Q: What does DFT (PBEsol) give for ZrTi2 [P6/mmm, no. 191] ((0001) in-plane biaxial strain of +1.5%)?
A: The N(E) within ~0.2 eV of EF is 1.103 states/eV per atom, the average electron speed at the Fermi level is 2.328 10⁵ m/s, the energy relative to the unstrained structure is 4.340 meV atom⁻¹ and the mean biaxial stress (tension positive) is 3.268 GPa.

Q: What does DFT (PBEsol) give for Ca3BPO3 [P6_3/mmc, no. 194]?
A: The electron effective mass is 0.31 m_e.

Q: What does DFT (PBE) give for Hf2Ti5N7 [C2/m, no. 12] (48% unlike-species pairs, C2/m ordering)?
A: The volume is 10.3 Å3/atom.

Q: What does PBE+D3 give for MgI2 [R-3m, no. 166]?
A: The volume is 34.9 Å3/atom.
When MgI2 (P-3m1) is measured, the volume is 34.18 Å³/atom (150 K, diffraction).

Q: What does DFT-LDA give for K2HgSnCl6 [P4/mmm, no. 123] (in the unit cell of K2PbSnCl6)?
A: The N(E) within ~0.2 eV of EF is 0.072 states/eV per atom.

Task: estimate the SevenNet-l3i5 (machine-learned potential) result for NiFe [C2/m] (+1.5% biaxial strain in the (001) plane).
Answer: energy relative to the unstrained structure 1.949 meV atom⁻¹ and mean biaxial stress (tension positive) 1.682 GPa

Task: estimate the SevenNet-l3i5 (machine-learned potential) result for ZrWAlC [P3m1, no. 156] (33% unlike-species pairs, P3m1 ordering).
Answer: volume 15.1 Å3/atom

Task: estimate the DFT-LDA result for Lu2Pd2Sn [P4/mbm, no. 127] (remark: doubtful: it includes the strain energy of another functional's geometry).
Answer: E_form -0.91 eV/atom

Q: What does DFT (r2SCAN) give for Sc2AlN3 [Immm, no. 71] ((001) in-plane biaxial strain of -1.5%)?
A: The volume is 10.2 Å3/atom.

Task: estimate the DFT (PBEsol) result for PdZnAl6 [Pmmm].
Answer: N(E) within ~0.2 eV of EF 0.345 states/eV per atom

Q: What does DFT (PBEsol) give for LiTiWO5 [Amm2, no. 38] (+1.5% [001] uniaxial strain) (remark: doubtful)?
A: The N(E) within ~0.4 eV of EF is 0.295 states/eV per atom.

Task: estimate the DFT (PBE) result for 3C-SiC [F-43m, no. 216] ((001) in-plane biaxial strain of +2%).
Answer: volume 10.7 Å3/atom
Experiment gives unstrained SiC (F-43m) a volume of 10.35 Å³/atom (diffraction).

Task: estimate the DFT-LDA result for ordered Ag3P0.5As0.5 [P-6m2, no. 187] (remark: doubtful: it includes the strain energy of another functional's geometry).
Answer: E_form 0.21 eV/atom

Task: estimate the PBE+D3 result for In [I4/mmm, no. 139].
Answer: N(E) within ~0.2 eV of EF 0.438 states/eV per atom and average electron speed at the Fermi level 15.04 10⁵ m/s

Task: estimate the DFT (PBEsol) result for calcite-type CdCO3.
Answer: theoretical Eg^dir 3.694 eV

Task: estimate the DFT-LDA result for NbGe [Fm-3m].
Answer: crystal density 8.020 g/cm^3, average nearest-neighbor distance ⟨dNN⟩ 2.578 Å, lattice constant a 5.156 Å and mean Nb-site bond distance (CN = 6) 2.578 Å

Task: estimate the DFT (PBE) result for LiMnF3 [R-3, no. 148] (remark: not the ground state).
Answer: volume 11.6 Å3/atom

Q: What does HSE06@PBE give for WMo2S6 [Cm] (+1.5% uniaxial strain along [010])?
A: The theoretical Eg^dir is 1.768 eV.

Task: estimate the HSE06@PBE result for a sheet of Hf2Pt2Se3S5.
Answer: electron affinity χ 4.53 eV

Task: estimate the DFT (PBE) result for GaSb [P6_3/mmc, no. 194].
Answer: volume 24.8 Å3/atom

Q: What does SCC-DFTB (tight binding) give for open-framework Si (Si24) [Cmcm, no. 63]?
A: The volume is 22.0 Å3/atom.
When Si (Fd-3m) is measured, the volume is 20.02 Å³/atom (300 K, diffraction).

Task: estimate the r2SCAN+SOC result for IrO2 [P42/mnm] (-3% uniaxial strain along [110], other dimensions held).
Answer: N(E) within ~0.2 eV of EF 0.432 states/eV per atom, energy relative to the unstrained structure 17.16 meV atom⁻¹ and stress along the uniaxial loading direction (positive for tension) -17.91 GPa

Task: estimate the DFT (r2SCAN) result for ordered Ge0.5Si0.5 [Fm-3m, no. 225].
Answer: N(E) within ~0.2 eV of EF 0.417 states/eV per atom, average electron speed at the Fermi level 14.19 10⁵ m/s, arithmetic mean of the Voigt and Reuss shear moduli 34.75 GPa, E_VRH 92.42 GPa, elastic modulus C11 184.3 GPa and elastic modulus C12 43.58 GPa

Task: estimate the DFT (PBE) result for Sr2RuSnO6 [I4/m, no. 87] (+1.5% [110] uniaxial strain) (remark: not the ground state).
Answer: volume 13.3 Å3/atom